{"compound": "monoclinic MnAsS4", "space_group": "C2/m", "method": "rVV10", "atomic volume [Å³ per atom]": 19.6}
{"compound": "Ti4AuAg", "space_group": "P4/mmm", "method": "EAM (force field)", "remark": "doubtful: it relaxed to a cell whose proportions differ from the given one's by over 8%", "atomic volume [Å³ per atom]": 18.0}
{"compound": "spinel silicon nitride", "method": "r2SCAN", "ΔH_f [eV per atom]": -1.12, "measured": "formation enthalpy = -776 kJ/mol (powder, oxide melt drop solution calorimetry)"}
{"compound": "monoclinic Sn2Mg2GeO8", "space_group": "C2/m", "system": "(100) surface plane, 10.0 Å thick film", "method": "LDA", "electron affinity [eV]": 3.98}